{"formula": "Sn3SSeTe", "sg": "#107", "xc": "DFT-r2SCAN", "atomic volume [A^3/atom]": 28.8}
{"formula": "W3Mo", "sg": "Fm-3m", "xc": "DFT-HSE06", "atomic volume [A^3/atom]": 15.7}
{"formula": "alpha-lithium iodate", "case": "biaxially strained by +1.6% in the (0001) plane", "xc": "DFT-r2SCAN", "computed band gap E_g [eV]": 4.33, "lab value": "unstrained LiIO3 (P63): band gap = 4.37 eV (room-temperature experimental gap)"}
{"formula": "Zr2PdNiZn2In2", "sg": "P-4m2", "xc": "DFT-PBEsol", "N(E) within ~0.2 eV of E_F [states/eV per atom]": 0.380}
{"formula": "magnesium nickel gold nitride MgNi2AuN", "sg": "#123", "xc": "DFT-PBEsol", "bulk modulus B [GPa]": 171}
{"formula": "intermetallic TiVAl6", "sg": "#123", "xc": "DFT-HSE06", "N(E) within ~0.2 eV of E_F [states/eV per atom]": 0.239}
{"formula": "Be2Sn2P3As", "sg": "#5", "case": "biaxially strained by +2.4% in the (001) plane", "xc": "DFT-r2SCAN", "unit cell dimension a [Å]": 12.53, "unit cell dimension b [Å]": 5.590, "cell length c [Å]": 5.397, "density [g cm⁻³]": 4.160, "average nearest-neighbor distance [Å]": 2.309, "smallest first-neighbour distance of arsenic [Å]": 2.294}
{"formula": "lanthanum palladium telluride LaPdTe", "sg": "#187", "xc": "SG4", "lowest optical phonon frequency at Γ (imaginary shown as negative) [cm⁻¹]": 44.94}